Calculated properties

stishovite (SiO2) [P42/mnm, tetragonal], ε_[110] = -3.6%, uniaxial / PET-OMAD-S (machine-learned potential) / orientation-averaged phonon thermal conductivity at 300 K: 98.53 W m⁻¹ K⁻¹ / lattice contribution to the thermal conductivity normal to the c axis at 300 K: 86.09 W m⁻¹ K⁻¹ / κ_L,c(300 K): 123.4 W m⁻¹ K⁻¹ / κ_l,avg (300 K, no isotope scattering): 100.9 W m⁻¹ K⁻¹ [measured: unstrained SiO2 (P42/mnm): thermal conductivity = 80 W/(m K) (single crystal, 295 K, time-domain thermoreflectance)]
diamond (C), at 6 gigapascals / LCBOP (force field) / volume: 5.6 Å³/atom [measured: C (Fd-3m) at ambient pressure: volume = 5.67 Å³/atom (diffraction)]